First-principles data

HSE06@PBE run on Mg2ZnO3 [P-6m2], (0001) in-plane biaxial strain of +1%, no out-of-plane cell relaxation finished: theoretical band gap = 3.6 eV
GGA-PBE run on orthorhombic lanthanum yttrium oxide finished: density = 5.922 g/cm³, mean distance to the nearest neighbour = 2.286 Å, lattice constant a = 6.104 Å, lattice constant b = 8.588 Å, lattice constant c = 5.901 Å, mean distance from the Y site to its 6 nearest neighbours = 2.277 Å; vs lab value: a = 5.89, b = 6.086, c = 8.511 Å (orthorhombic perovskite, Pbnm setting, on the paper's own axes)
MACE-MPA-0 (machine-learned potential) run on CoAg [Cmmm] finished: formation energy = 0.5 eV per atom
GGA-PBE run on mercury indium sulfide [P-42m] finished: electron effective mass = 0.16 electron masses
MACE-MPA-0 (machine-learned potential) run on ordered Hf0.5Zr0.5N [C2/m], +1.6% biaxial strain parallel to (010) finished: volume = 12 Å³ per atom
GGA-PBEsol run on ZrPdSn [F-43m] finished: volume = 21 Å³ per atom; vs lab value: volume 21.05 Å³/atom (diffraction)
GGA-PBEsol run on Tl3AsS3 [R3m] finished: lattice constant a = 9.446 Å, lattice constant c = 6.975 Å, density = 7.248 g/cm³, mean distance to the nearest neighbour = 2.586 Å, shortest distance from S to its first shell of neighbours = 2.270 Å, longest distance from S to its first shell of neighbours = 2.270 Å; vs lab value: a = 9.571, c = 6.989 Å (single crystal, single-crystal diffraction), density 7.1 g/cm³ (ellisite, synthetic)
GLLB-SC run on SnSiO4 [C2], at 4.5 GPa (remark: doubtful) finished: hole mass (harmonic mean over directions) = 8.621 m_e
GGA-PBE run on ordered CsTlBr0.5Cl2.5 [I4mm] (remark: doubtful: it includes the strain energy of another functional's geometry) finished: formation energy = -1.3 eV per atom
r²SCAN run on Hf4PtS8TeSe, freestanding sheet, in-plane strain: +0.75%, biaxial (remark: doubtful: the k-points may have missed a band edge, or a crossing of bands) finished: theoretical band gap = 0.4 eV
GGA-PBEsol run on ordered HgS0.75Se0.25 [P3m1] finished: volume = 26 Å³ per atom
GGA-PBEsol run on Ge2AlTaO6 [P4/mmm] (remark: doubtful) finished: hole mass (harmonic mean over directions) = 0.443 m_e
GGA-PBE run on A-type lutetia [P-3m1] finished: elastic constant C33 = 193.1 GPa, elastic constant C44 = 85.71 GPa, Poisson's ratio (Hill average) = 0.372, longitudinal speed of sound in a polycrystal = 4.530 km/s, transverse speed of sound in a polycrystal = 2.046 km/s, elastic Debye temperature = 294.6 K; vs lab value: Lu2O3 (Ia-3): Poisson's ratio 0.3 (ceramic); Lu2O3 (Mn2O3 type, Ia-3): longitudinal speed of sound 5.073 km/s (polycrystal, 293 K, 96% dense, resonance), transverse speed of sound 2.772 km/s (polycrystal, 293 K, 96% dense, resonance), Debye temperature 376.1 K (polycrystal, 293 K, from elastic constants, 96% dense)
HSE run on tetradymite-type Sb2SeTe2, -1% biaxial strain parallel to (0001) (remark: doubtful: the step to a band edge, which was taken from another method's bands, may not hold here) finished: theoretical band gap = 0.0 eV; vs lab value: unstrained Sb2SeTe2 (R-3m): band gap 0.34 eV (296 K, optical transmission)
LDA run on ordered SnSSe0.5Te0.5 [P3m1], P3m1 chemical order, 30% hetero-pairs finished: density of states within about 0.4 eV of the Fermi level = 0.272 states/eV per atom
PBE0@PBE run on ordered Zn2Ge0.5Si0.5O4 [I-4] finished: theoretical band gap = 5.0 eV